DFT results

We ran WC on Al2PAs [R3m] and found that its bulk modulus is 77 GPa.

When 1T-SnSSe is calculated with PBE+D3(BJ), the bulk modulus is 35 GPa.

When LiScSeS [P-6m2] (1:1 superlattice) is calculated with PET-MAD-S 1.6 (machine-learned potential), the bulk modulus is 57 GPa.

We ran PET-OMat-S (machine-learned potential) on Ga<sub>2</sub>Al<sub>2</sub>Se<sub>3</sub>S<sub>3</sub> [P1] (1:1 superlattice) and found that its bulk modulus is 29 GPa.

In experiments on GaP (F-43m), the bulk modulus is 87.5 GPa (zinc blende, single crystal, single-crystal XRD in diamond anvil cell). We ran PET-OMat-S+D3(BJ) (machine-learned potential) on zinc-blende gallium phosphide [F-43m] and found that its bulk modulus is 82 GPa.

When CsLuScCAs [P4mm] (1:1 superlattice) is calculated with PET-OMAD-S (machine-learned potential), the bulk modulus is 32 GPa.

We ran MACE-MPA-0 (machine-learned potential) on Ta<sub>2</sub>Nb<sub>4</sub>C<sub>3</sub>N<sub>3</sub> [Pc] (2:2 superlattice) and found that its bulk modulus is 323 GPa.

We ran DFT (PBEsol) on Al2SbAs [P-4m2] (1 + 1 superlattice) and found that its bulk modulus is 62 GPa.

When NiAgCu<sub>2</sub> [P4/mmm] is calculated with SevenNet-0 (machine-learned potential), the bulk modulus is 136 GPa.

When HgZnSTe [P3m1] is calculated with SevenNet-0 (machine-learned potential), the bulk modulus is 44 GPa.

When Ag<sub>3</sub>Au<sub>3</sub>InSn [P3m1] (2:2 superlattice) is calculated with PET-OMAD-S (machine-learned potential), the bulk modulus is 105 GPa.

In experiments on GaAs (F-43m), the bulk modulus is 74.8 GPa. When zinc-blende gallium arsenide [F-43m] is calculated with GFN1-xTB (tight binding), the bulk modulus is 56 GPa.

When Mg<sub>2</sub>RbAgF<sub>6</sub> [P4/mmm] (1:1 superlattice) is calculated with PET-MAD-S 1.6+D3(BJ) (machine-learned potential), the bulk modulus is 87 GPa.

We ran PET-OMat-S (machine-learned potential) on AlW<sub>2</sub> [Fmmm] and found that its bulk modulus is 212 GPa.

We ran MACE-MPA-0+D3(BJ) (machine-learned potential) on CsRbO2 [Pmmn] (1 + 1 superlattice) and found that its bulk modulus is 24 GPa.

When In<sub>2</sub>AlGaSb<sub>2</sub>As<sub>2</sub> [Pc] (2:2 superlattice) is calculated with PET-OMAD-S (machine-learned potential), the bulk modulus is 51 GPa.